Calculated properties

Crystal & Space group & System & Functional & Remark & Result & lab value \\
\hline
stannic selenide & No. 194 & - & r2SCAN+D3(BJ) & - & average volume per atom 24.9 A^3/atom & SnSe2 (P-3m1): volume = 25.64 Å³/atom (diffraction) \\
MgZnSe₂ & No. 115 & +2.25% equibiaxial strain in (001) & PET-OMat-S (machine-learned potential) & - & average volume per atom 25.7 A^3/atom & - \\
ZnPb₄S₂Te₃ & No. 160 & - & r2SCAN+D3(BJ) & doubtful: it includes the strain energy of another functional's geometry & ΔEf -0.39 eV per atom & - \\
Mg3ZnO4 & Pmmm & at 16 GPa & r²SCAN & - & orientation-averaged phonon thermal conductivity at 300 K 37.78 W m⁻¹ K⁻¹; average κL at 300 K (isotopically pure) 40.25 W m⁻¹ K⁻¹ & - \\
LaNi₂Al₃ & No. 191 & - & LDA & - & DOS near EF (about ±0.2 eV) 0.647 states/eV per atom & - \\
indium monobismuthide & No. 129 & +0.8% equibiaxial strain in (001) & r2SCAN-L & - & mean Fermi speed 6.087 10⁵ m/s; E_strain 1.345 meV per atom; avg. in-plane stress (+ = tension) 0.296 GPa & - \\
RbNbSe3 & Cmc21 & - & SOGGA11 & doubtful: it relaxed to a cell whose proportions differ from the given one's by over 8%; without LO-TO splitting & highest-frequency Γ mode without LO–TO splitting 320 cm^-1 & - \\
SrCaBiI & R3m & - & r²SCAN & - & mh* (harmonic average over directions) 0.447 m₀ & - \\
CaIn₂PbI₅Br & No. 1 & - & r²SCAN & - & average distance from I to its 4 nearest neighbors 3.346 Å & - \\
HfSeH₂ & No. 31 & - & MACE-MPA-0 (machine-learned potential) & without LO-TO splitting & highest-frequency Γ mode without LO–TO splitting 1228 cm^-1 & - \\
Zr₃GeSn₂ & No. 156 & - & HSE03 & - & theoretical VBM–CBM gap 0.00 eV & - \\
LaCuGaAl₂ & No. 44 & - & LDA & doubtful: it includes the strain energy of another functional's geometry & ΔEf -0.49 eV per atom & - \\
SrB₂Te₄ & No. 66 & - & GGA-PBEsol & - & average volume per atom 27.4 A^3/atom & - \\
K₃Ta₂BiO₉ & No. 164 & +1.5% equibiaxial strain in (0001) & r²SCAN & - & minimum optical phonon frequency ω_min at the Γ point (imaginary modes negative) 122.6 cm^-1 & - \\
ScAs₃S₆ & No. 160 & - & PET-OMAD-S+D3(BJ) (machine-learned potential) & - & bulk modulus B 51 GPa & - \\
indium monophosphide & - & - & r²SCAN & - & bulk modulus B 69 GPa & bulk modulus = 71 GPa (from measured elastic constants) \\